Simulation summary

crystal & space group & case & theory & remark & heat of formation [eV atom⁻¹] & experiment \\
\hline
monoclinic SnPbPBr & P2/m & - & PBE & - & -0.36 & - \\
SnGeSiN4 & P21/m & - & r2SCAN+D3(BJ) & - & -0.40 & - \\
Zn3Ge & I4/mmm & - & PET-OMat-S (machine-learned potential) & - & 0.12 & - \\
rhombohedral YAl$_3$O$_6$ & R3 & - & MACE-MPA-0+D3(BJ) (machine-learned potential) & - & -3.31 & - \\
monoclinic Hf$_3$SnZr$_4$S$_{16}$ & C2/m & - & PBE+D3(BJ) & - & -1.51 & - \\
monoclinic ordered Sc$_{0.6}$In$_{0.4}$N & C2/m & - & WC & doubtful: it includes the strain energy of another functional's geometry & -1.37 & - \\
orthorhombic ordered Ga$_{0.4}$Al$_{0.6}$Sb & Imm2 & - & SCAN & doubtful: it includes the strain energy of another functional's geometry & -0.18 & - \\
β-GaSe & P63/mmc & sheet, 1 layer & PBE+D3(BJ) & - & -0.51 & - \\
SnGeTe$_3$Se & - & nanosheet & PBEsol & - & 0.00 & - \\
TiO2-II & Pbcn & - & PBE & - & -3.02 & TiO2 (rutile, P42/mnm): formation enthalpy -945 kJ/mol (298.15 K) \\
monoclinic PtCu$_3$ & C2/m & - & PBEsol & - & -0.10 & PtCu3 (Pm-3m): formation enthalpy -43.2 kJ/mol, or -0.112 eV per atom \\
B1 HfC & - & - & PET-OMat-S (machine-learned potential) & - & -1.01 & formation enthalpy -230.1 kJ/mol (298 K) \\
orthorhombic ordered Ta$_{0.5}$Nb$_{0.5}$N & Pmm2 & - & LDA & - & -1.58 & - \\
PtTe & R-3m & - & PBE+D3(BJ) & - & -0.32 & - \\
monoclinic Cd6SeSTe4 & Cm, No. 8 & - & r²SCAN & - & -0.61 & - \\
orthorhombic CrAlO$_2$Cl$_2$ & Pmm2 & nanosheet, 1-layer-thick film & rev-vdW-DF2 & - & -2.12 & - \\
monoclinic WMo$_3$S$_6$Se$_2$ & Pm & - & PBE+D3(BJ) & - & -0.92 & - \\
tetragonal RhTaO$_4$ & I4$_1$md & - & LDA & doubtful: it includes the strain energy of another functional's geometry & -2.35 & - \\
monoclinic Na$_3$PS$_2$Se$_2$ & P2$_1$ & - & revTPSS & doubtful: it includes the strain energy of another functional's geometry & -0.87 & - \\
orthorhombic NbTiS$_4$ & Pmn2$_1$ & - & r²SCAN & - & -1.24 & - \\
orthorhombic Al$_3$As$_2$Sb & Imm2 & - & PET-OMat-S (machine-learned potential) & - & -0.35 & - \\
brucite (MgH$_2$O$_2$) & - & nanosheet, 1-layer-thick film & LDA & doubtful: it includes the strain energy of another functional's geometry & -1.94 & - \\
SrCaIr3O8 & R3m & - & PBEsol & - & -1.51 & - \\
rhombohedral BiAsSeTe$_2$ & R3m & nanosheet, 1-layer-thick film & r²SCAN & doubtful: it includes the strain energy of another functional's geometry & -0.14 & - \\